DFT results

[WC] Cd3 Hg1 Mn2 Te6 in No. 156 (remark: not the ground state): volume = 32.7 Å³/atom
[r2SCAN] Pt3 W1 in No. 221: volume = 15.3 Å³/atom
[r²SCAN+D3(BJ)-ATM] Be1 Cd1 O2 in No. 122, at 6 GPa (remark: without LO-TO splitting): highest zone-center phonon frequency = 757 cm-1
[HSE06] Cd2 O4 Sn1 in No. 55, +1.2% equibiaxial strain in (100): calculated smallest direct gap = 2.048 eV, energy relative to the unstrained cell = 2.679 meV/atom, mean in-plane stress, positive in tension = 2.776 GPa
[WC] La3LuO6 in P3m1, +2.4% uniaxial strain along [0001]: calculated band gap = 3.69 eV
[PBEsol] TaRuBi in F-43m (remark: doubtful): static dielectric constant = 35.7
[PET-OMAD-S (machine-learned potential)] Sr2RuGa in R3m, at 3 GPa: volume = 28.5 Å³/atom
[HSE06+D3] N in P63/mmc, at 1 GPa: lattice constant a = 3.461 Å, density = 1.254 g/cm³, mean distance to the nearest neighbour = 1.102 Å; vs expt.: N2 (β, P63/mmc) at ambient pressure: a = 4.03, c = 6.57 Å; N2 (β, hexagonal, P63/mmc) at ambient pressure: density = 0.995 g/cm³ (X-ray)
[PBEsol] Cu5 Se1 Zn1 in No. 123, keeping the Ni5ZnSe lattice: calculated band gap = 0.00 eV
[r2SCAN] Ga5 In1 Sb6 in No. 25: calculated band gap = 0.24 eV
[rSCAN] Mg1 Pd1 Pt6 in No. 225 (remark: doubtful): density of states within about 0.2 eV of the Fermi level = 0.980 states/eV per atom
[PBEsol] Zr3Cu4Ga2 in P-62m: calculated band gap = 0.00 eV
[HSE06] Al1 Ga1 In2 P1 Sb3 in No. 6: energy of mixing from In3GaPSb3 and Al3GaPSb3 in the Amm2 structure = 17.45 meV/atom
[SCAN+rVV10] Sb1 Sc2 Te1 in No. 166: volume = 25.2 Å³/atom
[PBEsol] Ba1 Si2 in No. 191, -1% [11-20] uniaxial strain: lowest optical phonon at the zone centre (negative if imaginary) = -82.59 cm⁻¹
[HSE06] Cu1 Fe1 Pd2 in No. 123, -1.5% [001] uniaxial strain (remark: doubtful: the cells may be in different spin or electronic states, so their differences needn't come from the stated change): lowest optical phonon at the zone centre (negative if imaginary) = 90.72 cm⁻¹
[MACE-MPA-0 (machine-learned potential)] Ga1 Si1 Sr1 Zn2 in No. 107: lowest optical phonon at the zone centre (negative if imaginary) = 59.67 cm⁻¹
[PET-MAD-S 1.6 (machine-learned potential)] In1 Mg2 in No. 139: elastic constant C44 = 18.67 GPa, Poisson's ratio (Hill average) = 0.313, longitudinal speed of sound in a polycrystal = 4.138 km/s, transverse speed of sound in a polycrystal = 2.159 km/s, elastic Debye temperature = 253.9 K
[HISS] Ge1 Mo2 in No. 139: density of states within about 0.2 eV of the Fermi level = 0.455 states/eV per atom, mean Fermi velocity = 6.090 10⁵ m/s
[PET-OMAD-S (machine-learned potential)] alpha-Ga2O3 in No. 167 (remark: without LO-TO splitting): highest zone-center phonon frequency = 665 cm-1; vs expt.: Ga2O3 (corundum, R-3c): highest zone-centre phonon = 686.7 cm⁻¹ (film, Raman scattering)
[HSE06] O4 W1 Zn1 in No. 13, +1% [010] uniaxial strain (remark: without LO-TO splitting): highest zone-center phonon frequency = 926 cm-1; vs expt.: unstrained O4 W1 Zn1 (P2/c): highest zone-centre phonon = 906.9 cm⁻¹ (Raman scattering)
[HSE06] Ag1 Al2 Cu1 Ni4 in No. 65: volume = 12.1 Å³/atom
[PBEsol] Al1 C2 N2 Nb3 in No. 156: lattice constant a = 3.244 Å, lattice constant c = 11.23 Å, density = 5.806 g/cm³, mean distance to the nearest neighbour = 1.980 Å
[PET-OMAD-S (machine-learned potential)] Cd4Hg2S3TeSe2 in Cm: volume = 27.5 Å³/atom